Simulation summary

When α-gallium oxide (R-3c) (+2.4% biaxial strain in the (0001) plane) is calculated with DFT-PBEsol, the static dielectric constant is 16.9. Experiment gives Ga2O3 (alpha, corundum, R-3c) a static permittivity of 12.14 (film, in the basal plane, 300 K, infrared ellipsometry with LST relation). We ran DFT-PBEsol on Hf2N2S (P-3m1) and found that its static dielectric constant is 22.6. When antifluorite rubidium sulfide is calculated with DFT (LDA), the static dielectric constant is 5.9. We ran DFT (r2SCAN) on Be2Cd2SeTe3 (C2) and found that its static dielectric constant is 10.1.